[DFT (PBEsol)] HfTi2Si3C6 (Cm), (010) surface, 9.7 Å film (remark: doubtful: it includes the strain energy of another functional's geometry): surface energy = 1.99 J/m2
[DFT (PBE)] Tl3SbS3 (R3m, no. 160), Te substitutional on S, 1 of 12 replaced (remark: doubtful: it includes the strain energy of another functional's geometry): substitution energy = 0.40 eV
[r2SCAN meta-GGA] MoReS2Te2 (Imm2, no. 44): lattice constant a = 7.035 Å, lattice constant b = 7.355 Å, lattice constant c = 10.29 Å
[MACE-MPA-0 (machine-learned potential)] TaNbN2(100) surface (Imm2, no. 44), film thickness 4.4 Å: surface energy = 2.65 J/m2
[DFT-LDA] IrCo2 (P-3m1, no. 164), (0001) biaxial strain, ε_∥ = -0.8%: density of states within about 0.4 eV of the Fermi level = 1.149 states/eV per atom, spin polarisation near the Fermi level = -12.81 %, largest spin moment on one atom = 1.573 μB
[r2SCAN+rVV10] WVS3Se (P3m1, no. 156), Sb substitutional on vanadium, 1 of 4 replaced: density of states within about 0.4 eV of the Fermi level = 0.328 states/eV per atom
[HSE06 hybrid DFT] B2AlAsSb2 (P3m1), Bi substituting for Sb (4-fold site), 1 in 8: calculated widest gap near the Fermi level = 1.196 eV, calculated gap between filled and empty levels = 1.196 eV
[DFT-LDA] Cd2SeTe(11-20) surface (P3m1, no. 156), film thickness 4.4 Å: surface energy = 0.31 J/m2
[DFT (PBEsol)] MgSnP2 (I-42d), neutral Sn vacancy, 32-atom cell: net spin moment of the cell = 2 μB, largest spin moment on one atom = 0.386 μB
[DFT (PBEsol)] corundum-type indium(III) oxide(0001) surface (R-3c, no. 167), film thickness 7.3 Å: surface energy = 1.13 J/m2
[DFT (PBEsol)] orthorhombic strontium hafnate(100) surface (Pnma, no. 62), film thickness 8.7 Å: ionization energy = 5.88 eV
[DFT-LDA] InGaSe2 (P3m1, no. 156), two-dimensional crystal, 3L (remark: doubtful): ionization energy = 5.78 eV
[HSE06@PBE] cubic zinc sulphide(110) surface, film thickness 3.9 Å: ionization energy = 7.00 eV; vs expt.: ionisation energy 7.5 eV ((110) face, photoemission)
[DFT (PBEsol)] AlB2-type hafnium diboride, neutral Hf vacancy, periodic cell with 24 atoms: density of states within about 0.4 eV of the Fermi level = 0.164 states/eV per atom
[DFT (PBE)] PbFI, neutral I vacancy in a sheet, +1.5% in-plane biaxial strain, 24-atom supercell: height between the outermost atoms = 6.136 Å, mean outward shift of the defect site's first shell of neighbours = 0.011 Å, largest shift of a host atom = 0.158 Å
[PW91] Fe2PtNi9(0001) surface (P-3m1, no. 164), film thickness 18.6 Å (remark: doubtful: it includes the strain energy of another functional's geometry): surface energy = 2.37 J/m2
[DFT (PBE)] alpha-PbO2-type SnO2 (Pbcn), (100) surface, 4.7 Å film: electron affinity = 6.28 eV; vs expt.: SnO2 (rutile, P42/mnm): electron affinity 4.5 eV (approximate, from conduction band minimum versus vacuum)
[DFT (PBE)] titanium monosilicide (TiSi), (100) thin film, ~11 Å thick, outermost Ti replaced by Hf (remark: doubtful): density of states within about 0.2 eV of the Fermi level = 0.593 states/eV per atom
[DFT (PBEsol)] Hf3Ta2C5 (Immm, no. 71): formation energy = -0.89 eV/atom
[r2SCAN meta-GGA] In3GaTe2SeS, two-dimensional crystal: energy of mixing from In4Te2SeS and Ga4Te2SeS as such sheets = 6.829 meV/atom
[MACE-MPA-0+D3(BJ) (machine-learned potential)] α-LiH2N, neutral Li vacancy (13-fold site), 32-atom simulation cell, with respect to the elemental phases: formation energy = 2.21 eV
[DFT (PBE)] PbCdSeTe (R3m), Sb substituting for Te, under +3% of biaxial strain in the (0001) plane (on the ordered crystal's own axes), 1 in 7 (remark: doubtful: it includes the strain energy of another functional's geometry): substitution energy = 1.21 eV
[RPBE] In4AlGa3P8 (P3m1, no. 156): mean electron effective mass = 0.13 m_e
[HSE06@PBE] Bi3SbTe6 (Pm, no. 6), two-dimensional crystal, layer count 1: electron affinity = 4.07 eV
[DFT-LDA] NaZrAl4 (Pm, no. 6): density of states within about 0.4 eV of the Fermi level = 0.474 states/eV per atom
[vdW-DF2] ZnGeCSe(11-20) surface (R3m, no. 160), film thickness 7.1 Å (remark: doubtful: it includes the strain energy of another functional's geometry): surface energy = 0.48 J/m2
[DFT (PBE)] monoclinic zinc tungstate, Cu substitutional on Zn, 1 of 4 replaced: net spin moment of the cell = 0.999 μB, largest spin moment on one atom = 0.617 μB
[PBE+D4] covellite copper monosulfide (P63/mmc, no. 194): density of states within about 0.4 eV of the Fermi level = 0.306 states/eV per atom
[DFT (PBE)] GaAs (P3m1), Cd substituting for Ga, 1 in 18: lattice constant a = 4.078 Å, lattice constant c = 6.718 Å, mean distance from the doped site to its 4 nearest neighbours = 2.607 Å, change in volume per atom = 0.926 %
[DFT (PBE)] Zr2Al (I4/mcm, no. 140): volume = 21.0 Å³/atom
[DFT-LDA] tetragonal lanthanum dicarbide(001) surface (I4/mmm, no. 139), film thickness 6.5 Å (remark: doubtful): work function = 4.26 eV
[DFT (PBE)] Ti2GeSi3(001) surface (P2/c, no. 13), film thickness 4.3 Å: density of states within about 0.2 eV of the Fermi level = 0.742 states/eV per atom